DFT results

DFT (PBEsol) predicts that the europium cobalt silicide EuCo2Si2 (space group I4/mmm, No. 139) has a lattice constant a of 3.862 Å, a lattice constant c of 9.911 Å, a density of 7.324 g/cm³, a mean distance to the nearest neighbour of 2.409 Å and a mean distance from Co to its 4 nearest neighbours of 2.254 Å. Experimentally, it has a = 3.922, c = 9.836 Å (300 K, synchrotron powder diffraction).
DFT (r2SCAN) predicts that Mn(Ir) in barium iridium nickel silicide BaIrNiSi2 (space group I-4m2, No. 119) (1 in 5) has a lattice constant a of 3.946 Å, a lattice constant c of 12.81 Å, a mean distance from the doped site to its 4 nearest neighbours of 2.245 Å and a change in volume per atom of -1.155 %.
DFT (r2SCAN) predicts that Cd(Y) in yttrium scandium indium nitride YSc2InN4 (space group C2/m, No. 12) (1 in 4) has a lattice constant a of 10.39 Å, a lattice constant b of 4.629 Å, a lattice constant c of 9.240 Å, a mean distance from the doped site to its 6 nearest neighbours of 2.382 Å and a change in volume per atom of -0.852 %.
DFT (r2SCAN) predicts that As substituting for Te in Cu2Al2S3Te (space group C2) (1 in 4) has a lattice constant a of 11.99 Å, a lattice constant b of 5.461 Å, a lattice constant c of 5.459 Å, a mean distance from the doped site to its 4 nearest neighbours of 2.383 Å and a change in volume per atom of -1.303 %.
DFT (r2SCAN) gives Hf2VCN2 (space group P3m1) a lattice constant a of 3.171 Å, a lattice constant c of 7.531 Å, a density of 11.35 g/cm³, a mean distance to the nearest neighbour of 2.173 Å and a shortest distance between two atoms of 2.121 Å.
DFT (r2SCAN) predicts that In2Te (space group P-3m1) has a lattice constant a of 4.451 Å, a lattice constant c of 5.475 Å, a density of 6.316 g/cm³, a mean distance to the nearest neighbour of 3.133 Å and a shortest distance between two atoms of 3.133 Å. In the lab, In2Te (phase not stated) shows a density of 6.47 g/cm³.
DFT (r2SCAN) predicts that Pt(Pd) (site 2 of 2) in intermetallic Fe3Pd2 (space group P4/mmm, No. 123) (12.5% Pt) has a lattice constant a of 2.743 Å, a lattice constant c of 17.81 Å, a mean distance from the doped site to its 12 nearest neighbours of 2.689 Å and a change in volume per atom of 0.253 %.
DFT (r2SCAN) predicts that the yttrium manganese germanide YMnGe (space group Pnma, No. 62) has a lattice constant a of 7.050 Å, a lattice constant b of 4.147 Å and a lattice constant c of 8.200 Å. When YMnGe (Pnma) is measured, a = 7.043, b = 4.107, c = 8.17 Å (diffraction, on the paper's own axes).